DFT (r2SCAN) gives CaAl2Po4 (space group I422) a theoretical bandgap of 1.18 eV.
hybrid DFT (HSE06) gives U2Ir2In (space group P4/mbm) a theoretical bandgap of 0.00 eV.
DFT (LDA) predicts that ordered In0.5Ga0.25Al0.25Sb (space group Amm2, #38) has a theoretical bandgap of 0.00 eV.
r2SCANh predicts that MoLa2O6 (space group I-42m, #121) (at 12 gigapascals) has a theoretical bandgap of 4.61 eV. Experimentally, MoLa2O6 (I-42m) at ambient pressure has a band gap of 3.65 eV (powder, absorption edge from reflection spectrum).
WC predicts that Sn2Ge2Si3 (space group R3m, #160) has a theoretical bandgap of 0.00 eV.
hybrid DFT (HSE06) predicts that NiCo2Fe3Mn6 (space group Cm, #8) (Cm chemical order, 67% hetero-pairs) has a theoretical bandgap of 0.00 eV.
DFT (LDA) gives brownmillerite barium indate a theoretical bandgap of 0.84 eV. Measurements on Ba2In2O5 (Ima2) find an optical gap of 2.94 eV (at an unstated temperature, by diffuse reflectance spectroscopy, on a polycrystal).
hybrid DFT (HSE06) gives SnPtU (space group P-62m, #189) (uniaxial strain ε = +1% along [1-100]) a theoretical bandgap of 0.00 eV.
DFT (r2SCAN) predicts that Nb2TaMo6 (space group C2/m) (-3% uniaxial strain along [100]) has a theoretical bandgap of 0.00 eV.
DFT-PBEsol gives MoKCs2Cl6 (space group Fm-3m, #225) a theoretical bandgap of 1.36 eV.
hybrid DFT (HSE06) predicts that In4NPSb2 (space group P3m1) has a theoretical bandgap of 0.00 eV.
hybrid DFT (HSE06) gives AuPd2Pt (space group P4/mmm, #123) (biaxially strained by +2% in the (001) plane) a theoretical bandgap of 0.00 eV.
DD-r2SCANH gives CdInLaTeSe2 (space group Pm, #6) a theoretical bandgap of 2.06 eV.
DD-RSH-CAM predicts that TlAgNa2F6 (space group R3, #146) (at 7.5 gigapascals) has a theoretical bandgap of 5.56 eV.
r2SCANh gives AuInS2 (space group P42/m) (+1% biaxial strain in the (001) plane) a theoretical bandgap of 3.68 eV.
WC predicts that InAl3SbAs3 (space group P3m1) (+2% biaxial strain in the (0001) plane) has a theoretical bandgap of 0.30 eV.
DFT (r2SCAN) gives FeLiBr2I2 (space group C2, #5) a theoretical bandgap of 1.50 eV.
hybrid DFT (HSE06) gives ordered Cd0.4Hg0.6S0.4Se0.6 (space group Cm, #8) (biaxially strained by -2.4% in the (100) plane) a theoretical bandgap of 0.60 eV.
hybrid DFT (HSE06) gives silicon dioxide (space group C2/m, #12) a theoretical bandgap of 7.34 eV. As measured, SiO2 (amorphous) has a band gap of 8.9 eV (approximate).
r2SCAN+SOC gives Mo2VRuN2 (space group Amm2, #38) a theoretical bandgap of 0.00 eV.
rVV10 predicts that C10H8N6 (space group P21, #4) has a theoretical bandgap of 3.60 eV.
HSE06+D3 gives C16H4Cl4N4 (space group P-1) a theoretical bandgap of 2.37 eV.
hybrid DFT (HSE06) gives In3Al3Se2S4 (space group P1, #1) a theoretical bandgap of 0.81 eV.
CAM-B3LYP predicts that ordered Ge0.75Si0.25C (space group P-6m2, #187) (uniaxial strain ε = +2% along [11-20]) has a theoretical bandgap of 4.73 eV.
LDA (VWN) predicts that GaU (space group Cmmm, #65) (relaxed from Cmmm) has a theoretical bandgap of 0.00 eV.
HSE06+D3 gives alpha-tetrafluoromethane (at 4 gigapascals) a theoretical bandgap of 12.58 eV.
hybrid DFT (HSE06) gives ilmenite cadmium metastannate (uniaxial strain ε = +1.2% along [1-100]) a theoretical bandgap of 2.79 eV. Experiment gives unstrained CdSnO3 (ilmenite, R-3) a band gap of 3.07 eV.
rev-vdW-DF2 gives WPt2Se4Te2 (space group Cm) a theoretical bandgap of 0.00 eV.
HISS gives MnUBa2S6 (space group Fm-3m, #225) a theoretical bandgap of 1.23 eV.
v2-sregTM gives Sc2S2Se (space group R3m, #160) a theoretical bandgap of 1.37 eV.
rMS-RPBEl gives Ga2B3N5 (space group Cm, #8) (biaxially strained by +0.75% in the (010) plane) a theoretical bandgap of 3.10 eV.
OFR2 predicts that Mo2PbAg2O8 (space group R-3m, #166) has a theoretical bandgap of 2.60 eV.